Crystal	Symmetry	Case	experiment	Theory	Remark	Result
O3SnSr	P4/mbm, No. 127	-	O3SnSr (perovskite, Pnma): optical gap 4.06 eV	PBE+D3(BJ)	-	calculated bandgap 1.3 eV
N3Ta2Zr	I4/mmm, No. 139	-	-	MACE-MPA-0 (machine-learned potential)	without LO-TO splitting	top zone-centre optical mode 535 cm⁻¹
OZn	P4_2/mnm, No. 136	at 4.5 GPa	OZn (P63mc): highest zone-centre phonon 552 cm⁻¹ (the silent B1 mode, at 10 K, by inelastic neutron scattering, on a single crystal)	PBEsol	without LO-TO splitting	top zone-centre optical mode 593 cm⁻¹
YScSi2O7	C2/m	C2 order with 67% unlike pairs	-	AM05	doubtful: it includes the strain energy of another functional's geometry	energy measured from that of the C2 ordering with an unlike-pair fraction of 100% 0.674 meV/atom
CdMg4S3Se2	R3m	-	-	PET-MAD-S 1.6 (machine-learned potential)	-	lowest ω_opt(Γ) (< 0 if imaginary) 38.20 cm⁻¹
NbMoTiVSi4	Pmm2	+2.4% biaxial strain in the (010) plane	-	PBEsol	-	calculated bandgap 0.0 eV
BCFeSc	P4mm, No. 99	-	-	MACE-MPA-0 (machine-learned potential)	-	lowest ω_opt(Γ) (< 0 if imaginary) 48.06 cm⁻¹
B13C2	R-3m, No. 166	at 8 GPa	-	PBEsol	-	average volume per atom 7 Å³ per atom